First-principles data

DFT-PBEsol predicts that Ru2P (space group Fm-3m, cubic) has a mass per unit volume of 9.362 g/cm3, an average nearest-neighbor distance ⟨dNN⟩ of 2.377 Å, a length of lattice vector a of 5.489 Å and a mean bond length between the Ru site and its 4 nearest neighbours of 2.377 Å. Experimentally, Ru2P (Pnma) has a density of 9.855 g/cm³ (x-ray).
DFT-PBEsol gives spinel Y2CdSe4 (space group Fd-3m, cubic) a mass per unit volume of 5.132 g/cm3, an average nearest-neighbor distance ⟨dNN⟩ of 2.698 Å, a length of lattice vector a of 11.62 Å and a mean bond length between the Y site and its 6 nearest neighbours of 2.832 Å. Measurements on it find a = 11.66 Å (experimental value from ICSD).
DFT-PBEsol gives TaSi3C4 (space group P3m1) a mass per unit volume of 5.759 g/cm3, an average nearest-neighbor distance ⟨dNN⟩ of 1.916 Å, a length of lattice vector a of 3.145 Å, a lattice constant c of 10.54 Å and a mean bond length between the Ta site and its 4 nearest neighbours of 2.060 Å.
DFT-PBEsol gives B2 RuSi (+1% biaxial strain parallel to (001)) a mass per unit volume of 8.537 g/cm3, an average nearest-neighbor distance ⟨dNN⟩ of 2.537 Å, a d_min(Si–first shell) of 2.537 Å, a longest Si bond length in the first coordination shell of 2.537 Å and a perpendicular strain ε⊥ along the (001) normal of -0.550 %. In the lab, unstrained RuSi (β, B2, Pm-3m) shows a density of 8.5 g/cm³.
DFT-PBEsol predicts that LaLuIn2O6 (space group R32, rhombohedral) has a mass per unit volume of 7.907 g/cm3, an average nearest-neighbor distance ⟨dNN⟩ of 2.148 Å, a length of lattice vector a of 5.793 Å, a lattice constant c of 13.86 Å and a mean bond length between the Lu site and its 3 nearest neighbours of 2.135 Å.
DFT (LDA) gives PbZrO3 (space group Pm-3m) a mass per unit volume of 8.299 g/cm3, a length of lattice vector a of 4.108 Å and a mean bond length between the Zr site and its 6 nearest neighbours of 2.054 Å. When PbZrO3 (Pm-3m) is measured, the density is 7.9826 g/cm³ (cubic perovskite, 520 K, X-ray density from lattice constant) and a = 4.15 Å (cubic, 573 K).
DFT-r2SCAN gives In6P5N (space group P31m, trigonal) a mass per unit volume of 5.006 g/cm3, an average nearest-neighbor distance ⟨dNN⟩ of 2.392 Å, a length of lattice vector a of 7.028 Å, a lattice constant c of 6.651 Å and a mean bond length between the P site and its 4 nearest neighbours of 2.553 Å.
DFT-PBEsol gives Cu (space group Fm-3m) (remark: doubtful) a mass per unit volume of 9.290 g/cm3. Experiment gives it a density of 8.93 g/cm³ (fcc).
rev-vdW-DF2 predicts that MoSnS2Se2 (space group P3m1, trigonal) has a mass per unit volume of 5.544 g/cm3, an average nearest-neighbor distance ⟨dNN⟩ of 2.569 Å, a length of lattice vector a of 3.527 Å, a lattice constant c of 12.14 Å and a mean bond length between the Mo site and its 6 nearest neighbours of 2.585 Å.
PBE+D3(BJ) predicts that Sb2S3 (space group R-3m) has a mass per unit volume of 4.779 g/cm3, an average nearest-neighbor distance ⟨dNN⟩ of 2.705 Å, a length of lattice vector a of 3.880 Å, a lattice constant c of 27.16 Å and a d_avg (S site to first-shell neighbours) of 2.767 Å. As measured, Sb2S3 (orthorhombic, Pnma) has a density of 4.64 g/cm³.
rev-vdW-DF2 predicts that InGe2SbSe5 (space group P3m1, trigonal) has a mass per unit volume of 5.830 g/cm3, an average nearest-neighbor distance ⟨dNN⟩ of 2.776 Å, a length of lattice vector a of 4.011 Å, a lattice constant c of 15.88 Å and a mean bond length between the In site and its 6 nearest neighbours of 2.819 Å.
DFT-PBE gives Au9Ag2NiIn3 (space group P3m1, trigonal) a mass per unit volume of 12.90 g/cm3, an average nearest-neighbor distance ⟨dNN⟩ of 2.724 Å, a length of lattice vector a of 4.550 Å, a lattice constant c of 17.17 Å and a mean bond length between the Ni site and its 11 nearest neighbours of 2.820 Å.
DFT (LDA) gives InGaN2 (space group P3m1, trigonal) (P3m1 ordering, 38% unlike pairs) a mass per unit volume of 6.755 g/cm3, an average nearest-neighbor distance ⟨dNN⟩ of 1.985 Å, a length of lattice vector a of 3.324 Å and a lattice constant c of 21.84 Å.
DFT-PBEsol predicts that K3Sb2Cl9 (space group P321, trigonal) has a mass per unit volume of 2.518 g/cm3, an average nearest-neighbor distance ⟨dNN⟩ of 2.713 Å, a length of lattice vector a of 7.507 Å, a lattice constant c of 9.184 Å and a mean bond length between the K site and its 12 nearest neighbours of 3.778 Å.
DFT-PBE predicts that La5AlO9 (space group R3, rhombohedral) has a mass per unit volume of 5.957 g/cm3, an average nearest-neighbor distance ⟨dNN⟩ of 2.175 Å, a length of lattice vector a of 6.566 Å, a lattice constant c of 19.39 Å and a mean bond length between the Al site and its 4 nearest neighbours of 1.809 Å.
DFT-PBEsol predicts that Ni2SeTe (space group P-4m2) has a mass per unit volume of 6.750 g/cm3, an average nearest-neighbor distance ⟨dNN⟩ of 2.308 Å, a length of lattice vector a of 3.898 Å, a lattice constant c of 5.244 Å and a mean bond length between the Ni site and its 4 nearest neighbours of 2.353 Å.
DFT-PBE predicts that Sr2TiSnO6 (space group P4/mmm, tetragonal) has a mass per unit volume of 5.582 g/cm3, an average nearest-neighbor distance ⟨dNN⟩ of 2.154 Å, a length of lattice vector a of 5.681 Å, a lattice constant c of 4.035 Å and a mean bond length between the Sr site and its 12 nearest neighbours of 2.845 Å.
DFT-PBEsol gives SbSc3O6 (space group R3, rhombohedral) a mass per unit volume of 4.763 g/cm3, an average nearest-neighbor distance ⟨dNN⟩ of 2.089 Å, a length of lattice vector a of 5.485 Å, a lattice constant c of 14.15 Å and a mean bond length between the Sc site and its 6 nearest neighbours of 2.127 Å.
PBE+D3(BJ) gives AsSbSe3 (space group R3m) a mass per unit volume of 5.952 g/cm3, an average nearest-neighbor distance ⟨dNN⟩ of 2.736 Å, a length of lattice vector a of 3.898 Å, a lattice constant c of 27.58 Å and a mean bond length between the As site and its 6 nearest neighbours of 2.734 Å.
DFT-PBEsol gives pyrochlore La2Ti2O7 a mass per unit volume of 5.788 g/cm3, an average nearest-neighbor distance ⟨dNN⟩ of 2.055 Å, a length of lattice vector a of 10.37 Å and a mean bond length between the Ti site and its 6 nearest neighbours of 1.983 Å. Experimentally, La2Ti2O7 (P21) has a density of 5.6 g/cm³.
rVV10 gives GaB3N2Sb2 (space group Pmm2, orthorhombic) a mass per unit volume of 4.844 g/cm3, an average nearest-neighbor distance ⟨dNN⟩ of 1.708 Å, a length of lattice vector a of 3.428 Å, a b lattice parameter of 6.322 Å, a lattice constant c of 5.911 Å and a d_avg (Sb site to first-shell neighbours) of 2.205 Å.
DFT-r2SCAN gives Ba3Ca (space group Pm-3m, cubic) a mass per unit volume of 3.093 g/cm3, an average nearest-neighbor distance ⟨dNN⟩ of 4.411 Å, a length of lattice vector a of 6.238 Å and a d_min(Ca–any atom) of 4.411 Å.
DFT-PBE gives ZrMo3N4 (space group Cmmm, orthorhombic) a mass per unit volume of 8.515 g/cm3, an average nearest-neighbor distance ⟨dNN⟩ of 2.161 Å, a length of lattice vector a of 5.784 Å, a b lattice parameter of 8.680 Å, a lattice constant c of 3.380 Å and a mean bond length between the Mo site and its 6 nearest neighbours of 2.193 Å.
DFT-PBEsol predicts that ScGaO3 (space group C2/m, monoclinic) has a mass per unit volume of 4.595 g/cm3, an average nearest-neighbor distance ⟨dNN⟩ of 1.889 Å, a length of lattice vector a of 12.80 Å, a b lattice parameter of 3.165 Å, a lattice constant c of 5.942 Å and a conventional-cell β of 102.3 °.
DFT-PBE gives WZ InP a mass per unit volume of 4.596 g/cm3, an average nearest-neighbor distance ⟨dNN⟩ of 2.575 Å, a length of lattice vector a of 4.201 Å, a lattice constant c of 6.892 Å and a mean bond length between the P site and its 4 nearest neighbours of 2.577 Å. When InP (P63mc) is measured, a = 4.142, c = 6.801 Å (nanostructure, X-ray diffraction). When InP (zincblende, F-43m) is measured, the density is 4.8 g/cm³.
DFT-r2SCAN gives Zr (space group Ibam, orthorhombic) a mass per unit volume of 6.457 g/cm3, an average nearest-neighbor distance ⟨dNN⟩ of 3.022 Å, a length of lattice vector a of 5.451 Å, a b lattice parameter of 8.312 Å, a lattice constant c of 6.212 Å and a d_min(Zr–any atom) of 2.981 Å. Experimentally, Zr (P63/mmc) has a density of 6490 kg/m³ (343 K).
PBE+D3(BJ) gives HgGaSSe (space group P3m1, trigonal) a mass per unit volume of 5.952 g/cm3, an average nearest-neighbor distance ⟨dNN⟩ of 2.496 Å, a length of lattice vector a of 4.101 Å, a lattice constant c of 14.61 Å and a d_avg (Hg site to first-shell neighbours) of 2.563 Å.
DFT-PBE predicts that TaMo (space group Cmmm, orthorhombic) has a mass per unit volume of 13.60 g/cm3, an average nearest-neighbor distance ⟨dNN⟩ of 2.762 Å, a length of lattice vector a of 3.233 Å, a b lattice parameter of 4.670 Å, a lattice constant c of 4.480 Å and a mean bond length between the Ta site and its 14 nearest neighbours of 2.987 Å.
DFT-PBE predicts that HfZrSi2O8 (space group Cmm2, orthorhombic) has a mass per unit volume of 6.021 g/cm3, an average nearest-neighbor distance ⟨dNN⟩ of 1.853 Å, a length of lattice vector a of 6.435 Å, a b lattice parameter of 6.446 Å, a lattice constant c of 6.036 Å and a mean bond length between the Si site and its 6 nearest neighbours of 1.849 Å.
DFT-PBE gives In2GaAl3Sb6 (space group P3m1, trigonal) a mass per unit volume of 4.779 g/cm3, an average nearest-neighbor distance ⟨dNN⟩ of 2.726 Å, a length of lattice vector a of 4.482 Å, a lattice constant c of 22.19 Å and a mean bond length between the Sb site and its 4 nearest neighbours of 2.756 Å.
DFT-PBE gives anatase-type SnO2 a mass per unit volume of 5.863 g/cm3, an average nearest-neighbor distance ⟨dNN⟩ of 2.087 Å, a length of lattice vector a of 4.056 Å and a mean bond length between the Sn site and its 6 nearest neighbours of 2.092 Å. In experiments on SnO2 (cassiterite, P42/mnm), the density is 6.8 g/cm³ (natural mineral, specific gravity).
DFT-PBE predicts that Ta3Al3C5 (space group P6_3/mmc, hexagonal) has a mass per unit volume of 9.180 g/cm3, an average nearest-neighbor distance ⟨dNN⟩ of 2.091 Å, a length of lattice vector a of 3.262 Å, a lattice constant c of 26.84 Å and a mean bond length between the Ta site and its 6 nearest neighbours of 2.302 Å.